How well do first-principles methods describe TaSnSe2 (P63/mmc)?

### Lattice constant c
| source | value | notes |
|---|---|---|
| DFT (r2SCAN) | 18.47 Å | calculated |
| expt. | 18.38 Å | powder X-ray diffraction |

### Lattice constant a
| source | value | notes |
|---|---|---|
| DFT (r2SCAN) | 3.435 Å | calculated |
| expt. | 3.42 Å | powder X-ray diffraction |